First-principles data

| Formula | Symmetry | System | Functional | Result | observed |
|---|---|---|---|---|---|
| B<sub>3</sub>Ba<sub>5</sub>BrO<sub>9</sub> | C222<sub>1</sub> | gap: HSE06, wavelength: 589, thickness: 500 | r²SCAN with independent particles and HSE06's gap | difference in optical absorption threshold between polarizations 0.04 eV; optical absorption coefficient α at 589 nm 0.00 per μm; photovoltaic efficiency limit for an absorber thickness of 500 nm 0.0 %; independent-particle electronic dielectric constant 3.08; Abbe coefficient 50.9 | - |
| lanthanum oxytelluride | I4/mmm | gap: HSE06, wavelength: 589, thickness: 500 | r²SCAN with independent particles and HSE06's gap | difference in optical absorption threshold between polarizations 0.80 eV; optical absorption coefficient α at 589 nm 0.00 per μm; photovoltaic efficiency limit for an absorber thickness of 500 nm 3.4 %; independent-particle electronic dielectric constant 5.98; Abbe coefficient 10.5 | - |
| rutile germanium dioxide | - | gap: G0W0, wavelength: 589, thickness: 500 | r²SCAN with independent particles and G0W0's gap | difference in optical absorption threshold between polarizations 0.88 eV; optical absorption coefficient α at 589 nm 0.00 per μm; photovoltaic efficiency limit for an absorber thickness of 500 nm 0.0 %; independent-particle electronic dielectric constant 3.52; Abbe coefficient 63.6 | electronic permittivity = 4.4 (along c) |
| O'3-NaNiO2 | C2/m | gap: own, wavelength: 589, thickness: 500 | r²SCAN+U with independent particles and r²SCAN+U's gap | difference in optical absorption threshold between polarizations 0.17 eV; optical absorption coefficient α at 589 nm 5.36 per μm; photovoltaic efficiency limit for an absorber thickness of 500 nm 18.0 %; independent-particle electronic dielectric constant 6.43 | - |
| Mg<sub>3</sub>NiO<sub>4</sub> | Pm-3m | gap: HSE06, wavelength: 589, thickness: 500 | r²SCAN+U with independent particles and HSE06's gap | difference in optical absorption threshold between polarizations 0.00 eV; optical absorption coefficient α at 589 nm 0.00 per μm; photovoltaic efficiency limit for an absorber thickness of 500 nm 0.0 %; independent-particle electronic dielectric constant 3.31; Abbe coefficient 38.9 | - |
| LaIn3S6 | P21/m | gap: HSE06, wavelength: 589, thickness: 500 | r²SCAN with independent particles and HSE06's gap | difference in optical absorption threshold between polarizations 0.48 eV; optical absorption coefficient α at 589 nm 1.03 per μm; photovoltaic efficiency limit for an absorber thickness of 500 nm 18.8 %; independent-particle electronic dielectric constant 7.33 | - |